Calculated properties

With Stillinger-Weber (force field), we obtain for Hg2ZnTe3 (Imm2) (-2.25% uniaxial strain along [100]) a V/N of 31.6 Å^3/atom. Experimentally, Ta2O5 (Pmmm) has a volume of 12.73 Å³/atom (diffraction). With MACE-MPA-0 (machine-learned potential), we obtain for Ta2O5 (Cmmm) (started as P2/m) a V/N of 14.2 Å^3/atom. With MACE-MPA-0 (machine-learned potential), we obtain for Ti4HfCN4 (No. 160) a V/N of 10.2 Å^3/atom. In experiments on LaPd2In (P63/mmc) at ambient pressure, the volume is 21.84 Å³/atom (293 K, diffraction). With PET-OMat-S (machine-learned potential), we obtain for LaPd2In (No. 194) (pressure: 8 GPa) a V/N of 20.7 Å^3/atom.